PET-OMat-S (machine-learned potential) predicts that tetragonal ZrNbMn2Ge2 in P4mm, tetragonal has a bulk modulus of 145 GPa. OFR2 gives trigonal Fe6N in P-31m, trigonal (remark: doubtful: it includes the strain energy of another functional's geometry) a formation energy of 0.03 eV per atom. DFT-HSE06 predicts that tetragonal ordered Mg0.5Hg0.25Zn0.25S in I-42m, tetragonal (under +1.5% shear between [100] and [001]) has an electron effective mass of 0.22 electron masses. MS-PBEl gives cubic Mg2Pd6B in Fm-3m, cubic (+1.5% strain applied along the [110] axis) a density of states within about 0.2 eV of the Fermi level of 0.415 states/eV per atom, an energy relative to the unstrained cell of 1.519 meV/atom and a uniaxial stress, positive in tension of 2.241 GPa. PET-MAD-S 1.6 (machine-learned potential) gives monoclinic Ag2ZnSiS2Te2 in C2, monoclinic a shear modulus (Hill average) of 16.45 GPa, a Young's modulus (Hill average) of 44.66 GPa, a highest zone-centre vibration of the computed cell of 458.2 cm⁻¹, an energy relative to the Fmm2 order of -2.714 meV/atom, a Poisson's ratio (Hill average) of 0.357 and a longitudinal speed of sound in a polycrystal of 3.783 km/s. vdW-DF3-opt1 gives trigonal Sc2Sn3N4 in P-3m1, trigonal a formation energy of -0.76 eV per atom. MACE-MPA-0 (machine-learned potential) predicts that hexagonal VAu3 in P63/mmc, hexagonal (remark: not the ground state) has a formation energy of 0.05 eV per atom. DFT-PBEsol gives orthorhombic CaNi2Pd2Al6 in Amm2, orthorhombic a bulk modulus of 119 GPa. BEEF-vdW predicts that tetragonal CoCuAl in I4mm, tetragonal has a volume of 12.1 Å³ per atom. DFT-PBEsol gives monoclinic FrK2AgAu2Sb2 in C2/m, monoclinic an electron effective mass of 0.18 electron masses. DFT-r2SCAN gives LiSc2OsO6 in P21/c (+1.5% biaxial strain in the (001) plane, other dimensions held) a mean distance to the nearest neighbour of 1.999 Å, a shortest distance from Li to its first shell of neighbours of 1.988 Å and a longest distance from Li to its first shell of neighbours of 2.119 Å. WC gives tetragonal CsO2 in I4/mmm (+2.4% biaxial strain in the (001) plane, other dimensions held) a mean Fermi velocity of 0.916 10⁵ m/s. G0W0+BSE gives tetragonal Ba2ZrGeO6 in P4/mmm, tetragonal a reflectance at 589 nm of 12.38 % and a refractive index at 589 nm of 2.086. DFT-HSE06 predicts that orthorhombic BaTiO3 (barium metatitanate) in Amm2, orthorhombic (under +3% shear between [010] and [100]) (remark: doubtful) has a hole mass (harmonic mean over directions) of 1.390 m_e. DFT (LDA) gives Mo3WTe2S2Se4 in Pm a calculated band gap of 0.56 eV. DFT-r2SCAN predicts that LuCrB4 in Cmmm (on the lattice of ScCrB4) has a density of states within about 0.4 eV of the Fermi level of 0.191 states/eV per atom. DFT-r2SCAN predicts that monoclinic In2Cu3SnSb3 in Cm, monoclinic (+3% strain applied along the [010] axis) has a volume of 22.4 Å³ per atom. DFT-r2SCAN predicts that Rb4KNaSb2 in P-6m2 has an electron effective mass of 0.15 electron masses. DFT-r2SCAN predicts that orthorhombic TaGe2 (tantalum digermanide) in Pnma, orthorhombic (+0.5% strain applied along the [100] axis) has a density of states within about 0.4 eV of the Fermi level of 0.429 states/eV per atom, an energy relative to the unstrained cell of 0.258 meV/atom and a uniaxial stress, positive in tension of 1.119 GPa. PBEsol+SOC gives tetragonal Nb6ON5 in I4/mmm, tetragonal a density of states within about 0.4 eV of the Fermi level of 0.577 states/eV per atom. DFT-PBEsol predicts that tetragonal Na2TlPTe4 in I-42m, tetragonal (remark: doubtful: it relaxed to a cell whose proportions differ from the given one's by over 8%) has a lowest optical phonon at the zone centre (negative if imaginary) of -37.51 cm⁻¹, a mean electronic relative permittivity of 9.832 and a long-wavelength refractive index (mean over directions) of 3.136. RPA@r2SCAN gives rhombohedral Hf3Zr3PtPd in R3, rhombohedral a formation energy of -0.39 eV per atom. BEEF-vdW predicts that Mn12Ge5 in R32 (remark: doubtful) has a magnetic moment of 1.03 μB per atom. DFT (LDA) gives hexagonal TaSn2 in P6222, hexagonal a density of states within about 0.2 eV of the Fermi level of 0.509 states/eV per atom. DFT-r2SCAN gives orthorhombic HfCoSi in Pnma, orthorhombic (biaxial ε∥ = -1%, (010) plane) a lattice constant a of 6.297 Å, a lattice constant b of 3.843 Å, a lattice constant c of 6.946 Å, a density of 10.49 g/cm³, a mean distance to the nearest neighbour of 2.437 Å and a shortest distance from Co to its first shell of neighbours of 2.307 Å. r2SCAN+rVV10 predicts that WMoS4 in P-6m2 has a formation energy of -1.01 eV per atom. revTPSS predicts that tetragonal TaFeGa5 in P4/mmm, tetragonal has a reflectance at 589 nm of 52.41 %, a refractive index at 589 nm of 3.276, an extinction coefficient at 589 nm of 3.042, a refractive index at 193 nm of 1.278 and an extinction coefficient at 193 nm of 3.106. Experimentally, unstrained WCo3 (P63/mmc) has a volume of 11.69 Å³/atom (diffraction). EAM (force field) gives D019 WCo3 (biaxial ε∥ = +2.4%, (0001) plane) a volume of 12.5 Å³ per atom. DFT-PBEsol gives cubic RbVBr6 in F-43m, cubic a calculated smallest direct gap of 0.206 eV. TASK gives CdSnSb2 in Pmn21 a density of states within about 0.4 eV of the Fermi level of 0.080 states/eV per atom. optB88-vdW gives hexagonal TiAgAl in P63/mmc, hexagonal a bulk modulus of 111 GPa. DFT (LDA) gives tetragonal PtPd5As in P4/mmm, tetragonal (biaxial ε∥ = +1.5%, (001) plane) a volume of 15.1 Å³ per atom.